First-principles data

compound	symmetry	experiment	functional	average volume per atom [Å3/atom]
TaV7Cr2Mn2	I4mm	-	PBEsol	12.6
YVO4 (yttrium orthovanadate)	No. 141	volume = 13.28 Å³/atom (diffraction)	PET-OMAD-S (machine-learned potential)	13.1
Tl2InTiCl6	No. 148	-	vdW-DF	31.2
In5GaAsPSb4	No. 8	-	PBEsol	30.8
Cd2ZnSeTe2	Cmc21	-	Stillinger-Weber (force field)	29.8
Na3TeF	No. 221	-	r²SCAN	20.2
MgSc4AgZn2	No. 166	-	r²SCAN	19.9
Ba2SeH2	P-3m1	-	BLYP	29.0
Al2PAs	No. 29	-	PET-OMat-S (machine-learned potential)	20.3
Ti4Ge2SnPb	P2/m	-	HSE12	19.3
WIr	No. 65	WIr (Pmma): volume = 14.78 Å³/atom (diffraction)	PET-OMat-S (machine-learned potential)	15.4
Ba2CaB2S6	No. 12	-	PET-OMAD-S (machine-learned potential)	23.2
MnAgIn2Se3S	Cm	-	MACE-MPA-0 (machine-learned potential)	27.9
Ca2NiC2	P-3m1	-	r²SCAN	17.1
CaLaY2In8	R3m	-	r²SCAN	26.1
SrCa5SSe3Te2	No. 8	-	PBEsol	27.6
AlGaSb2O8	P2	-	SevenNet-l3i5 (machine-learned potential)	10.7
Ta2Re5	C2/m	-	PBEsol	15.4
ZrIn2Ga	No. 139	-	PET-OMAD-S (machine-learned potential)	20.1
Cd8SeTe7	Pmm2	-	PBEsol	33.4
MgCd2SSe2	No. 36	-	HSE06	26.8
Re2SSe2Te	No. 2	-	r2SCAN+D3(BJ)	21.5
Sn	P43212	Sn (I41/amd): volume = 27.05 Å³/atom (diffraction)	HSE06	30.7
KNaLaNbO5	No. 129	volume = 15.55 Å³/atom (diffraction)	PBEsol	15.2